First-principles data

ordered BaSe0.8Te0.2 (Immm) by HSE -> theoretical band gap Eg 2.58 eV
Sr2YSbO6 (C2/m), at the lattice parameters of Sr2ScSbO6 by evGW0@r2SCAN -> theoretical band gap Eg 7.20 eV
ZrPt2S2Se4 (Cm) by LDA -> theoretical minimum direct band gap 0.683 eV
monocalcium aluminate (CaAl2O4) (P21/m) by r2SCAN+D3(BJ) -> mean atomic volume 10.2 Å3/atom [experiment: CaAl2O4 (P21/c): volume = 12.76 Å³/atom (diffraction)]